First-principles data

Ge2Y2Te5 (space group P-3m1) | r2SCAN+rVV10 | harmonic average of the effective mass of holes over crystal directions 0.585 m0
Mo2SSe2Te (space group P3m1), at a pressure of 2 GPa | PBE+D3(BJ) | relative volume change -3.445 %
HfZrNi2Si4 (space group Pm), under biaxial strain of +3% in the (001) plane, other dimensions fixed | RPBE | theoretical energy gap 0.00 eV
Ba2NdPaO6 (space group Fm-3m) | DFT (PBEsol) | CBM effective mass 1.99 m0
wurtzite magnesium telluride, ε_biax = +1.2% in the (0001) plane | DFT (PBEsol) (remark: without LO-TO splitting) | highest phonon wavenumber at q = 0 (without LO–TO splitting) 254 1/cm
Ga2BAs3 (space group Imm2), ε_biax = -3% in the (010) plane | DFT (PBE) | lowest optical phonon frequency at Γ (imaginary shown as negative) 70.43 1/cm
Pb5SnS4Se2 (space group C2/m), uniaxial strain ∥ [010]: +1.5% | DFT (PBE) (remark: doubtful: the gap is so narrow that the bands may be inverted) | harmonic average of the effective mass of holes over crystal directions 0.126 m0
BiSbTe3, two-dimensional crystal | DFT (PBE) | formation enthalpy -0.17 eV/atom
VMo7N8 (space group P3m1) | DFT (PBEsol) | a-axis lattice constant 5.659 Å | c-axis lattice parameter 5.582 Å | crystallographic density D_x 8.954 g/cm^3 | mean nearest-neighbor separation 2.118 Å
Zn3HgTe4 (space group P-43m), chemically ordered, P-43m | DFT (PBEsol) | a-axis lattice constant 6.179 Å | crystallographic density D_x 6.385 g/cm^3 | mean nearest-neighbor separation 2.659 Å
Si3Ge2Sn (space group P3m1), uniaxial strain ∥ [1-100]: +2.25% | DFT (LDA) | volume 22.6 Å³ per atom
TaRuCoAl (space group P4mm), +1.5% biaxial strain in the (001) plane | DFT (PBE) | average DOS within approximately ±0.2 eV of the Fermi level 0.509 states/eV per atom | average Fermi velocity 3.262 10⁵ m/s | E_strained − E_unstrained 7.559 meV per atom | ⟨σ_∥⟩ (tension positive) 5.931 GPa
HfZrTi2O8 (space group C222) | PET-OMat-S (machine-learned potential) | volume 13.0 Å³ per atom
Pt5RuGe2Si (space group Pm), ε_biax = +2% in the (100) plane | PET-OMat-S (machine-learned potential) | volume 15.6 Å³ per atom
KScNb2O6 (space group P4/mmm) | AM05 | average DOS within approximately ±0.2 eV of the Fermi level 0.507 states/eV per atom
Hf3CN2 (space group Cmcm) | DFT (PBE) | formation enthalpy -1.54 eV/atom
niningerite (magnesium sulfide) | DFT (PBE) | theoretical energy gap 2.76 eV
La4Fe3O10 (space group I4/mmm) | DFT (r2SCAN) (remark: doubtful) | maximum local spin moment 3.423 μB
PtAgCu2 (space group P2/m), ε_biax = +2% in the (001) plane | SevenNet-0 (machine-learned potential) | E_strained − E_unstrained 8.700 meV per atom | ⟨σ_∥⟩ (tension positive) 4.529 GPa
SnGeO2 (space group P4/nmm), ε_biax = -0.75% in the (001) plane | rVV10 | volume 16.7 Å³ per atom
SrAl2Ga2 (space group P-3m1) | PET-MAD-S 1.6 (machine-learned potential) | formation enthalpy -0.25 eV/atom
Zr2Ti3N5 (space group I4/mmm), +0.75% biaxial strain in the (001) plane | DFT (PBEsol) | a-axis lattice constant 3.115 Å | c-axis lattice parameter 21.76 Å | crystallographic density D_x 6.232 g/cm^3 | mean nearest-neighbor separation 2.134 Å | smallest first-neighbour distance of zirconium 2.202 Å | maximum first-shell bond length around zirconium 2.217 Å
palladium ditelluride (space group Pa-3) | DFT (LDA) | volume 23.5 Å³ per atom [observed: PdTe2 (P-3m1): volume = 23.90 Å³/atom (113 K, diffraction)]
Nb2Te3Se, sheet, on the lattice of Hf2Te3Se | DFT (LDA) (remark: doubtful) | work function 5.11 eV